First-principles data

Calculations on Hf<sub>3</sub>SnS<sub>8</sub> (P2, No. 3) with SOGGA11 yield a calculated band gap of 0.65 eV.
Calculations on VWS2Te2 (P3m1) (on the lattice of NbWS2Te2) with LDA yield a DOS near E<sub>F</sub> (about ±0.2 eV) of 0.427 states/eV per atom, a spin polarization near the Fermi level of -50.59 % and a maximum local spin moment of 0.538 Bohr magnetons.
With HSE06, we obtain for LaTiPt<sub>2</sub>Zn (I-4m2, No. 119) (+2.25% biaxial strain in the (100) plane, other dimensions held) a DOS near E<sub>F</sub> (about ±0.2 eV) of 0.741 states/eV per atom, an E<sub>strained</sub> − E<sub>unstrained</sub> of 15.39 meV atom⁻¹ and an average in-plane stress (tensile positive) of 5.242 GPa.
With PET-MAD-S 1.6 (machine-learned potential), we obtain for ordered In<sub>0.25</sub>Ga<sub>0.75</sub>P (P3m1, No. 156) an E<sub>f</sub> of -0.45 eV/atom.
Calculations on RbPBr<sub>6</sub> (C2/m, No. 12) with PBEsol yield a crystal density of 3.690 g cm⁻³, a mean nearest-neighbour distance of 2.513 Å, an a of 10.75 Å, a unit-cell parameter b of 7.741 Å, a c-axis length of 7.962 Å and a conventional unit cell angle β of 126.0 degrees.
With r2SCAN, we obtain for ThCr2Si2-type LaCo<sub>2</sub>P<sub>2</sub> (at 2 GPa) a change in cell volume of -1.639 %.
With r2SCAN+D3(BJ), we obtain for Ca<sub>4</sub>O<sub>4</sub>Br<sub>3</sub>Cl (Cm, No. 8) a frequency of the highest optical mode at Γ in the computed cell of 890.0 1/cm and a ΔH<sub>mix</sub> relative to CaOCl (C2/m) and CaOBr (C2/m) of 0.642 meV atom⁻¹.
Calculations on Cd2SnO4 (Pbam) (+1.5% uniaxial strain along [001]) with r2SCAN yield a volume per atom of 12.8 Å^3/atom. Experiment gives unstrained Cd2SnO4 (Pbam) a volume of 12.51 Å³/atom (diffraction).
With PET-OMat-S (machine-learned potential), we obtain for Mg<sub>2</sub>CdP<sub>2</sub> (P3m1, No. 156) a frequency of the lowest Γ-point optical mode (negative values denote imaginary frequencies) of 107.7 1/cm, a direction-averaged lattice contribution to the thermal conductivity at 300 K of 1.196 W m⁻¹ K⁻¹, a lattice thermal conductivity perpendicular to the c axis at 300 K of 1.182 W m⁻¹ K⁻¹, a κ<sub>L</sub> along the c axis at 300 K of 1.225 W m⁻¹ K⁻¹ and an orientation-averaged phonon thermal conductivity at 300 K for isotopically pure material of 1.200 W m⁻¹ K⁻¹.
With r2SCAN+SOC, we obtain for LaAu2Zn2 (I4/mmm) an E<sub>f</sub> of -0.64 eV/atom.
With r2SCAN, we obtain for Pt3Ag2Cu (P-3m1) an a of 2.774 Å, a c-axis length of 13.71 Å, a crystal density of 15.72 g cm⁻³ and a mean nearest-neighbour distance of 2.697 Å.
With r2SCAN, we obtain for NaLi₂AsBr₆ (R3̄, rhombohedral) a hole eff. mass (directional harmonic avg.) of 2.641 m_e.